DFT results

- Ga5InP4Sb2 in Pmm2: PET-OMat-S (machine-learned potential) bulk elastic modulus 59 GPa
- ScPbIO6 in P312, on the lattice of GaPbIO6: GGA-PBEsol bulk elastic modulus 119 GPa
- TiMn₂Cd in No. 123: MACE-MPA-0 (machine-learned potential) shear modulus (VRH average) 43.31 GPa, aggregate Young's modulus Y (VRH) 113.5 GPa, C11 164.7 GPa, C12 58.15 GPa, C13 91.86 GPa, C33 100.5 GPa
- NbMo₄Co in No. 216: PET-OMat-S (machine-learned potential) (remark: not the ground state) E_f 0.42 eV per atom
- ZrWTi₃C₅ in No. 160: PET-MAD-S 1.6 (machine-learned potential) (remark: without LO-TO splitting) top zone-centre optical mode 709 cm^-1
- Sc₂O₃ in No. 194: r²SCAN average volume per atom 12.4 Å3/atom [measured: Sc2O3 (Ia-3): volume 11.89 Å³/atom (296 K, diffraction)]
- MnPd₂Al₄ in No. 166, magnetic moments reversed on every other (10-10) plane: HISS net magnetic moment μ 0.00 μB per atom
- CrV₂NbN₄ in No. 160: OFR2 (remark: doubtful) DOS near EF (about ±0.2 eV) 0.669 states/eV per atom, spin polarization near EF 5.91 %, highest spin magnetic moment among all atomic sites 2.553 Bohr magnetons
- In2Al5GaTe4S4 in Cm, +2.4% biaxial strain in the (100) plane: B3LYP calculated lowest direct bandgap 1.267 eV
- TaNb₂MoCo₈ in No. 156, under 2.5 GPa pressure: r²SCAN (remark: doubtful) average volume per atom 12.6 Å3/atom
- Co₃Pt₄Cu₅ in No. 156, under uniaxial strain of -1.5% in the [11-20] direction: PBEsol+DMFT max. long-lived d moment (PM state) 1.365 Bohr magnetons, largest instantaneous d-electron local moment 1.824 Bohr magnetons, ratio of the quasiparticle effective mass to the band mass 2.486
- RbMgBiCl₆ in No. 149: LDA E_f -1.71 eV per atom
- Tl₂SnF₆ in No. 225: PET-MAD-S 1.6 (machine-learned potential) average volume per atom 18.2 Å3/atom
- Pt₅Au in No. 189: GGA-PBEsol density 21.03 g/cm3, average nearest-neighbor distance 2.742 Å, lattice constant a 4.776 Å, lattice parameter c 4.687 Å, mean Au-site bond distance (CN = 12) 2.805 Å
- Co₅GaAs in No. 123: rVV10 DOS near EF (about ±0.2 eV) 1.237 states/eV per atom, spin polarization near EF -71.03 %, highest spin magnetic moment among all atomic sites 1.586 Bohr magnetons
- HfPd in No. 129, (110) plane strained biaxially by -3%: r²SCAN average volume per atom 17.5 Å3/atom
- V₁₂Ga₂SiGe in No. 202: vdW-DF2 average volume per atom 14.2 Å3/atom
- C26H10N4 in P-1, at 4 GPa: PET-OMat-S+D3(BJ) (machine-learned potential) lowest optical phonon frequency at Γ (imaginary shown as negative) 61.89 cm^-1
- CsRbPtH4 in I-4m2, +1% uniaxial strain along [100]: r²SCAN energy relative to the unstrained structure 0.069 meV/atom, uniaxial tensile stress (negative in compression) 0.100 GPa
- BeP₂ in No. 14, +1% (010) biaxial strain, out-of-plane dimension fixed: HSE average nearest-neighbor distance 2.159 Å, smallest first-neighbour distance of beryllium 2.139 Å, longest Be bond length in the first coordination shell 2.238 Å
- TiSn₃S₇Te in No. 156, under uniaxial strain of +1.2% in the [11-20] direction: rev-vdW-DF2 energy relative to the unstrained structure 0.782 meV/atom, uniaxial tensile stress (negative in compression) 1.027 GPa
- ZnGaAsS in No. 160: optB88-vdW calculated lowest direct bandgap 0.771 eV
- BaAl4 in I4/mmm, -0.75% biaxial strain in the (001) plane: GGA-PBEsol lowest optical phonon frequency at Γ (imaginary shown as negative) 84.38 cm^-1
- pyrite-type GeN2 in Pa-3, -3% uniaxial strain along [111]: HSE average volume per atom 8.2 Å3/atom